DFT results

Ru2SrKO8 (C2/m) was studied in r²SCAN, where its saturation magnetic polarisation Js equals 0.17 T and its spin polarization P at the Fermi energy equals 100 %. Within r²SCAN, ScPd2Ba3O9 (P-3m1) is found to have a saturation magnetic polarisation Js of 0.058 T and a spin polarization P at the Fermi energy of -90 %. Within r²SCAN, PtRh2Co8 (C2/m) is found to have a saturation magnetic polarisation Js of 1.57 T and a spin polarization P at the Fermi energy of -67 %. K2NiZr2F12·6H2O (P21/c) was studied in r2SCAN+U, where its saturation magnetic polarisation Js equals 0.061 T. Within r²SCAN, YFe6Co6 (Immm) is found to have a saturation magnetic polarisation Js of 1.88 T and a spin polarization P at the Fermi energy of -56 %. m = 5 monophosphate tungsten bronze (W5O19P2) (P21/c) was studied in r2SCAN+U, where its saturation magnetic polarisation Js equals 0.065 T and its spin polarization P at the Fermi energy equals 96 %. C20H24CoN14O4 (P-1) was studied in r2SCAN+rVV10, where its saturation magnetic polarisation Js equals 0.060 T. Within r2SCAN+rVV10, VHgSeS (R3m) is found to have a saturation magnetic polarisation Js of 0.13 T and a spin polarization P at the Fermi energy of -61 %. Within r²SCAN, Zn7Au2Zr3 (R-3m) is found to have a saturation magnetic polarisation Js of 0.14 T and a spin polarization P at the Fermi energy of -26 %. Pd9V2Nb (P4/mmm) was studied in r²SCAN, where its saturation magnetic polarisation Js equals 0.24 T and its spin polarization P at the Fermi energy equals 81 %. C4H10Cl2FeN2 (C2/c) was studied in r2SCAN+rVV10, where its saturation magnetic polarisation Js equals 0.24 T. Ru3ZrSc2Ge3 (Amm2) was studied in r²SCAN, where its saturation magnetic polarisation Js equals 0.001 T and its spin polarization P at the Fermi energy equals 4 %. Sc4Y (I4/mmm) was studied in r²SCAN, where its saturation magnetic polarisation Js equals 0.088 T and its spin polarization P at the Fermi energy equals 7 %. Within r2SCAN+U, Li4Mn3SnP4O16 (Pm) is found to have a saturation magnetic polarisation Js of 0.18 T. Co2LaAs2 (I4/mmm) was studied in r²SCAN, where its saturation magnetic polarisation Js equals 0.27 T and its spin polarization P at the Fermi energy equals -2 %. Experiment gives Co2LaAs2 (I4/mmm) a net moment of 0.176 μB/atom (with 1.98 Co atoms per formula unit, at 10 K, from the magnetisation in a field, on a polycrystal). Within r²SCAN, Rb3O2F2 (Immm) is found to have a saturation magnetic polarisation Js of 0.077 T. Within r2SCAN+U, VY3O6 (R-3) is found to have a saturation magnetic polarisation Js of 0.17 T. Within r²SCAN, AuPd3Fe (C2/c) is found to have a saturation magnetic polarisation Js of 0.63 T and a spin polarization P at the Fermi energy of -52 %. MnTlNa2Cl8 (P-1) was studied in r2SCAN+U+rVV10, where its saturation magnetic polarisation Js equals 0.16 T. Within r2SCAN+U, CsCr(PO4)2 (C2/m) is found to have a saturation magnetic polarisation Js of 0.064 T and a spin polarization P at the Fermi energy of 100 %. Fe4NiPt4 (I4/mmm) was studied in r²SCAN, where its saturation magnetic polarisation Js equals 1.41 T and its spin polarization P at the Fermi energy equals -64 %. Within r²SCAN, Y6Fe9Al5 (I4/mcm) is found to have a saturation magnetic polarisation Js of 0.57 T and a spin polarization P at the Fermi energy of -39 %. Pu2TlK3Se6 (C2/m) was studied in r2SCAN+rVV10, where its saturation magnetic polarisation Js equals 0.26 T. Within r²SCAN, IrNi5Fe6 (Cmmm) is found to have a saturation magnetic polarisation Js of 1.79 T and a spin polarization P at the Fermi energy of -55 %.